Computed values

| formula | symmetry | case | experiment | method | result |
|---|---|---|---|---|---|
| NiPdTe | Pnma | (111) face, no spin | - | PBEsol | surface energy 0.9 J m-2 |
| Ba16Hf7ZrO32 | P4/mmm | - | - | PBE0 | net spin moment 0.0 Bohr magnetons per atom |
| K2C2O4 | Pbam | - | volume 14.35 Å³/atom (diffraction) | r2SCAN+rVV10 | atomic volume 14 Å³/atom |
| InGa2AlO6 | Cm | (010) face | - | r2SCAN+rVV10 | semilocal ionisation potential IP = E_vac − EV 7.72 eV; electron affinity (semilocal DFT) 4.78 eV |